Calculated properties

When B (R-3m) is measured, the volume is 7.32 Å³/atom (diffraction). r²SCAN predicts that alpha-elemental boron (R3̄m) has a volume per atom of 7 A^3/atom. r²SCAN gives KO₅SiTa (Pba2) a volume per atom of 13 A^3/atom. GGA-PBE gives F₈LiN₂NaW₂ (P1) a ρ_calc of 4.51 g/cm3, a decomposition energy (negative if stable) of 13 meV atom⁻¹ and a cohesive energy of 5.05 eV atom⁻¹. evGW0 gives PdPt₂Rb₂Te₄ (Fmmm) a theoretical band gap of 1.2 eV. a calculation of effective masses (r²SCAN on HSE06's structure, without spin-orbit coupling) gives rhombohedral perovskite lanthanum aluminum oxide a mh* along the lightest direction of 1.46 m0, a maximum eigenvalue of the hole effective-mass tensor of 2.05 m0, a VB1–VB2 splitting at the VBM of 0.92 eV, a minimum energy separation to the next conduction band for states near the CBM of 0.00 eV and a minimum energy spacing between the highest and second-highest valence bands near the band edge of 0.01 eV. As measured, IrO2 (P42/mnm) has a volume of 10.68 Å³/atom (diffraction). r²SCAN gives IrO₂ (iridium dioxide) (P3̄m1) a volume per atom of 12 A^3/atom. a calculation of effective masses (r²SCAN on HSE06's structure, without spin-orbit coupling) gives ordered Ga₁.₅Al₀.₅O₃ (R3) a mh* along the lightest direction of 1.98 m0, a maximum eigenvalue of the hole effective-mass tensor of 2.35 m0, a VB1–VB2 splitting at the VBM of 0.21 eV, a minimum energy separation to the next conduction band for states near the CBM of 3.41 eV and a minimum energy spacing between the highest and second-highest valence bands near the band edge of 0.06 eV. r²SCAN+rVV10 with independent particles and HSE06's gap, where absorption reaches 1 per μm predicts that Br₂S₂Sn₃ (C2/m) (remark: by direct transitions alone, 0.46 eV above the indirect gap) has an absorption onset (α = 1 μm⁻¹) of 1.82 eV. r²SCAN predicts that Ba2InNbO6 (Fm-3m) has a bulk elastic modulus of 157 GPa. r²SCAN gives InS (indium(II) sulfide) (Pbca) a dn_avg/dP of 128.72 10⁻³ per GPa, a maximum stress-optic constant C of 76.31 per TPa, a highest AO figure of merit for longitudinal acoustic waves of 388.57 10⁻¹⁵ s³/kg and a largest Brillouin scattering figure of merit n⁷p²/ρv of 4863.3 10⁻⁹ m² s/kg. HSE predicts that Ca(SCN)₂ (calcium thiocyanate) (C2/c) has an enthalpy of formation of -0.4 eV atom⁻¹. r²SCAN+rVV10 predicts that Au₆CaP₂ (I4/mmm) has a solar absorptance αs (flat surface) of 38 %, a plasmonic quality factor −ε1/ε2 at 633 nm of 0.22 and an optical reflectivity at a wavelength of 633 nm of 54 %. the Bethe-Salpeter equation (on r²SCAN's bands) predicts that Al₃Co₂Na₅O₁₀ (C2/m) has a BSE-calculated electron–hole binding energy of the lowest-lying spin-singlet exciton of 2.455 eV, an energy offset ΔE of the lowest optically bright exciton from the lowest singlet state of 1576 meV, an offset above S1 of the lowest singlet exciton that is not optically dark of 1491 meV, a total oscillator strength density of the lowest-lying bright exciton of 0.47 per nm³, a lowest bright exciton oscillator strength for optimally polarised light of 1.4 per nm³ and a singlet–triplet exchange splitting of the lowest exciton of 709.1 meV. r²SCAN gives Cu₇Li₇Mg₄Sb₂ (P3̄m1) an enthalpy of formation of -0.3 eV atom⁻¹. r²SCAN+rVV10 predicts that N₂WZn (P6₃/mmc) has an enthalpy of formation of -0.5 eV atom⁻¹. r²SCAN predicts that FeIr4Zn3 (Im-3m) has a volume per atom of 13 A^3/atom.